MACE-MPA-0 (machine-learned potential) gives a Cl_S center (site 6 of 7) in TiMo3S7Se (#6) (1 out of 28) (remark: doubtful: it includes the strain energy of another functional's geometry) a ΔE_sub of -0.67 eV.
HSE12+SOC gives a nanosheet of CaMgSbI (#166) (1-layer slab) a calculated VBM–CBM gap of 2.10 eV.
OFR2 gives a neutral v_Sn center (site 2 of 3) in SrNb6Sn6 (#191) (26-atom supercell, elemental reference states) a formation energy E_f of 3.70 eV.
HSE06 predicts that the (1 1 0) B2 KF surface (11.2-Å-thick slab) has a calculated minimum direct band gap of 6.239 eV. Experiment gives bulk KF (Fm-3m) a band gap of 10.8 eV.
r²SCAN+rVV10 predicts that the (001) surface of FeSbSe (P21/c) (11.3 Å film) has a calculated VBM–CBM gap of 0.00 eV.
MS0 gives a Hf_Y center in YZr4Ru5 (#123) (1 out of 4) (remark: doubtful: it includes the strain energy of another functional's geometry) a ΔE_sub of -0.71 eV.
HISS predicts that the (10-10) Cs2BiF6 surface (#164) (22.4-Å-thick slab) has a calculated VBM–CBM gap of 0.00 eV.
r2SCAN predicts that the (10-11) BaCu4P2 surface (#166) (3.4-Å-thick slab) has an E_vac − E_F of 3.14 eV.